First-principles data

r2SCAN+U gives BaNi₃V₂O₈(OH)₂ (space group R-3m) a net spin moment of 0.00 μ_B/atom. r2SCAN predicts that Ag₂HgO₂ (space group P4₃2₁2) has a formation enthalpy of -0.27 eV/atom. ensemble Monte Carlo (on r2SCAN's valleys corrected by HSE06, with an input set by hand) gives kesterite Cu₂BeSnS₄ (bands: hse06, direction: fastest, kelvin: 300, field: 100, length: 50, height: 0.65) (remark: with an input chosen by hand) an electron peak velocity v_peak of 1.41 10⁷ cm/s, an electric field to reach 90% of the maximum electron drift velocity of 35 kV/cm, a drop in electron drift velocity from its peak to its value at twice the peak field of 17 %, an electron drift velocity under an applied field of 100 kV/cm of 1.23 10⁷ cm/s, an average electron energy at 100 kV/cm of 0.372 eV and a transient electron drift velocity averaged over the initial 50 nm at 100 kV/cm of 1.86 10⁷ cm/s. r2SCAN gives the (111) surface of W3B2 (space group P4/mbm) a WF of 4.95 eV. r2SCAN gives the (110) surface of Sc4NiRh (space group I422) a surface formation energy of 1.40 J/m2. r2SCAN+U gives double perovskite LiLa₂MoO₆ a bulk modulus B0 of 102 GPa. r2SCAN+rVV10 gives AgAlTe₂ (space group I-42d) a ρ of 5.36 g/cm³, an E_hull (compound itself excluded from the hull) of -32 meV per atom and a cohesive energy per atom of 3.38 eV/atom. PBEsol, harmonic gives La₄Cu (space group I4/m) a lowest Γ-point optical phonon frequency (PBEsol, negative if imaginary) of 56 cm^-1, an ω_max(Γ) (PBEsol, no NAC) of 102 cm^-1, a min ωph(q) over cell-doubling q (PBEsol, < 0 if imaginary) of 23 cm^-1, a PBEsol minimum phonon frequency ω_min (negative if imaginary, otherwise set to 0) of 0 cm^-1, a maximum phonon frequency (PBEsol) of 118 cm^-1 and a mean vibrational frequency calculated with the PBEsol functional of 68 cm^-1. r2SCAN+rVV10 gives BaAg2SiSe4 (space group I222) a ρ of 5.61 g/cm³ and a cohesive energy per atom of 3.94 eV/atom. Experiment gives BaAg2SiSe4 (tetragonal, I-42m) a density of 5.631 g/cm³ (calculated from X-ray cell). r2SCAN predicts that an Er₆MnTe₂(21-30) slab (space group P-62m) has a surface formation energy of 0.85 J/m2. HSEsol predicts that Ca5Te4S (space group I-4m2) has a net spin moment of 0.00 μ_B/atom. r2SCAN gives Fe5Co6Al (space group Immm) a mean atomic volume of 11.4 Å³ per atom. r2SCAN gives an Al₂SiO₅(001) slab (space group I4₁/amd) an E_vac − E_VBM of 7.16 eV. r2SCAN predicts that Pd₄Se (space group P-42₁c) has a mean atomic volume of 15.8 Å³ per atom. r2SCAN with independent particles and HSE06's gap, where absorption reaches 1 per μm predicts that ordered Ga₀.₂Al₀.₈Sb (space group Imm2) (remark: by direct transitions alone, 0.28 eV above the indirect gap) has a photon energy at which the absorption coefficient reaches 1 μm⁻¹ of 1.85 eV. Boltzmann equation in r2SCAN+rVV10 gives Sr3SbBr3 (space group Pm-3m) a relative coherence contribution to the lattice thermal conductivity at 300 K (BTE, r2SCAN) of 7.42 %, an anisotropy factor κ_lat(max)/κ_lat(min) at T = 300 K from the BTE with the r2SCAN meta-GGA of 1.00, a lowest directional κL at 300 K (r2SCAN, phonon BTE) of 1.99 W m-1 K-1, a r2SCAN BTE mode-averaged phonon linewidth normalized by frequency at 300 K of 3.65 % and an orientation-averaged phonon thermal conductivity at 300 K from r²SCAN Boltzmann transport calculations of 1.99 W m-1 K-1. r2SCAN, on the structure from r2SCAN, of the electrons alone, at long wavelengths predicts that Li₂W₂O₇ (space group P-1) has a r2SCAN refractive index of 1.865 and an optical birefringence from the r2SCAN functional of 0.204. r2SCAN predicts that a Sr₄GeN₄(021) slab (space group C2/c) has an E_vac − E_VBM of 1.87 eV. r2SCAN predicts that BaIn2F8 (space group C2/m) has a mean atomic volume of 12.9 Å³ per atom. r2SCAN predicts that Sr₂SnO₄ (space group P4₂/ncm) has a formation enthalpy of -2.64 eV/atom. r2SCAN+rVV10 predicts that SmNi₂Sb₂ (space group P4/nmm) has a formation enthalpy of -0.68 eV/atom. r2SCAN predicts that maleevite (BaSi₂B₂O₈) has a ρ of 3.75 g/cm³, an E_hull (compound itself excluded from the hull) of -14 meV per atom and a cohesive energy per atom of 6.57 eV/atom. r2SCAN predicts that beta-Li₃PO₄ has a formation enthalpy of -2.59 eV/atom. In the lab, it shows a formation enthalpy of -2096 kJ/mol (powder, 298.15 K, evaluated thermochemical data). r2SCAN+rVV10 gives PbGe3 (space group P-4m2) a bulk modulus B0 of 55 GPa.